DFT results

* Ta-Pd-Rh compound TaPd3Rh5 in Imm2: HSE06 hybrid DFT mean atomic volume 14.3 Å^3/atom
* CuAu-ordered InGaP2, -2.4% biaxial strain in the (001) plane: DFT (PBEsol) (remark: without LO-TO splitting) highest Γ-point phonon frequency 351 cm-1 [measured: unstrained InGaP2 (alloy, F-43m): highest zone-centre phonon 372 cm⁻¹ (infrared transmission)]